MnNiZn2 (space group #139) (at 3 GPa) was studied in SevenNet-l3i5 (machine-learned potential), where its average volume per atom equals 12.7 A^3/atom.
Within PET-MAD-S 1.6+D3(BJ) (machine-learned potential), CaMgSn2P4 (space group #82) is found to have an average volume per atom of 26.5 A^3/atom.
Within PBEsol, Ca3YPt4 (space group #139) (ε_[001] = +1.5%, uniaxial) is found to have an average volume per atom of 20.4 A^3/atom.
Within PBEsol, Au7AgCuSn3 (space group #44) is found to have an average volume per atom of 18.0 A^3/atom.
Within PBEsol, Ag2InGaTe4 (space group #121) is found to have an average volume per atom of 31.4 A^3/atom.
Within PBEsol, GdNi4In (space group #216) is found to have an average volume per atom of 14.1 A^3/atom.
Pt3CuSn6 (space group #166) was studied in PBEsol, where its average volume per atom equals 21.2 A^3/atom.
Within r²SCAN, HgCrF6 (space group #148) is found to have an average volume per atom of 13.3 A^3/atom. When it is measured, the volume is 13.54 Å³/atom (diffraction).
YSc2In2N5 (space group #71) was studied in MACE-MPA-0 (machine-learned potential), where its average volume per atom equals 12.8 A^3/atom.
Within LDA+U, K2UF6 (space group P-62m) is found to have an average volume per atom of 14.3 A^3/atom. Experiment gives it a volume of 15.49 Å³/atom (diffraction).
Si5Ge6C (space group #6) (at 6 GPa) was studied in r2SCAN+SOC, where its average volume per atom equals 18.5 A^3/atom.
Ga2GeN (space group #194) (at 3 GPa) was studied in r²SCAN, where its average volume per atom equals 13.5 A^3/atom.
K5CuAs2 (space group #166) was studied in MACE-MPA-0 (machine-learned potential), where its average volume per atom equals 31.5 A^3/atom. In experiments on K5CuAs2 (P63/mmc), the volume is 29.38 Å³/atom (diffraction).
Within PET-OMat-S+D3(BJ) (machine-learned potential), CsKLaBiSe4 (space group P2/m) is found to have an average volume per atom of 33.0 A^3/atom.
Within PET-OMat-S+D3(BJ) (machine-learned potential), montroydite (mercury oxide) (ε_biax = -2.4% in the (010) plane) is found to have an average volume per atom of 16.5 A^3/atom. Measurements on unstrained HgO (Pnma) find a volume of 16.07 Å³/atom (diffraction).
Within MS-PBEl, CdGa4Bi4Se (space group #160) (at 6 GPa) is found to have an average volume per atom of 28.4 A^3/atom.
HfV2CrC4 (space group R3m) was studied in SevenNet-l3i5 (machine-learned potential), where its average volume per atom equals 9.7 A^3/atom.
TaMoSi2C4 (space group #156) (at 2 GPa) was studied in r²SCAN, where its average volume per atom equals 11.7 A^3/atom.
Nb3TaVN5 (space group Cm) (+1% biaxial strain in the (001) plane) was studied in PBEsol, where its average volume per atom equals 10.4 A^3/atom.
YPd5Al4 (space group P4/mmm) was studied in r²SCAN, where its average volume per atom equals 15.5 A^3/atom.
carbon dioxide (space group #136) (at 3 GPa) was studied in LDA, where its average volume per atom equals 10.5 A^3/atom. When CO2 (Pa-3) at ambient pressure is measured, the volume is 14.82 Å³/atom (150 K, diffraction).
Within HSE06+D3, C4H4O2 (space group P21) (+3% biaxial strain in the (001) plane) is found to have an average volume per atom of 10.5 A^3/atom. In experiments on unstrained C4H4O2 (P21), the volume is 10.63 Å³/atom (190 K, diffraction).
Within PBEsol, SrAg3Al2 (space group #191) (ε_[0001] = +3%, uniaxial) is found to have an average volume per atom of 20.3 A^3/atom.
SrLiSeF (space group #129) was studied in r²SCAN, where its average volume per atom equals 19.1 A^3/atom.
AgCu6 (space group #166) was studied in MACE-MPA-0 (machine-learned potential), where its average volume per atom equals 13.0 A^3/atom.
Cu2MnHfS4 (space group #121) was studied in r²SCAN, where its average volume per atom equals 20.2 A^3/atom.
Within GFN1-xTB (tight binding), Sn4CGe3 (space group #156) is found to have an average volume per atom of 24.0 A^3/atom.
Within HSE06, Au5Al (space group #123) (remark: doubtful: it relaxed to a cell whose proportions differ from the given one's by over 8%) is found to have an average volume per atom of 17.1 A^3/atom.
RbBr3 (space group R-3m) was studied in r2SCAN0, where its average volume per atom equals 51.9 A^3/atom.
HfFeCd4 (space group F-43m) was studied in PBEsol (remark: not the ground state), where its average volume per atom equals 19.1 A^3/atom.
CaAg2Ge2 (space group #139) (ε_biax = +4.5% in the (001) plane) was studied in PBEsol, where its average volume per atom equals 20.7 A^3/atom. Experiment gives unstrained CaAg2Ge2 (I4/mmm) a volume of 20.49 Å³/atom (diffraction).
Li10Zn4O9 (space group #137) (ε_biax = +1% in the (001) plane) was studied in HSE06, where its average volume per atom equals 9.5 A^3/atom.